perovskite-type YRh3B (Pm-3m): calculated and measured properties

Band gap
- calculated, v2-sregTM: 0.00 eV
- calculated, MS2: 0.00 eV
- calculated, HSE06 hybrid DFT: 0.00 eV
- calculated, vdW-DF-cx: 0.00 eV
- calculated, DFT (PBE): 0.00 eV
- calculated, r2SCAN meta-GGA: 0.00 eV
- calculated, DFT (PBEsol): 0.00 eV
- calculated, SCAN: 0.00 eV
- calculated, r2SCAN+rVV10: 0.00 eV
- calculated, DFT-LDA: 0.00 eV
- measured: 0 eV (a metal, no gap)

Lattice constant a
- calculated, DFT (PBEsol): 4.149 Å
- calculated, DFT (PBE): 4.2 Å
- calculated, r2SCAN meta-GGA: 4.179 Å
- measured: 4.165 Å (300 K, powder X-ray diffraction)
- measured: 4.164 Å (diffraction)
- measured: 4.163 Å (polycrystal, powder X-ray diffraction)
- measured: 4.168 Å (powder)

Volume
- calculated, r2SCAN meta-GGA: 14.56 Å³/atom
- calculated, PET-OMat-S (machine-learned potential): 14.79 Å³/atom
- calculated, r2SCAN+rVV10: 14.42 Å³/atom
- calculated, DFT (PBE): 14.83 Å³/atom
- calculated, SevenNet-l3i5 (machine-learned potential): 14.98 Å³/atom
- calculated, MS2: 14.48 Å³/atom
- calculated, DFT-LDA: 14.02 Å³/atom
- calculated, SCAN: 14.47 Å³/atom
- calculated, DFT (PBEsol): 14.29 Å³/atom
- calculated, MACE-MPA-0 (machine-learned potential): 14.9 Å³/atom
- calculated, PET-OMAD-S (machine-learned potential): 14.25 Å³/atom
- measured: 14.44 Å³/atom (diffraction)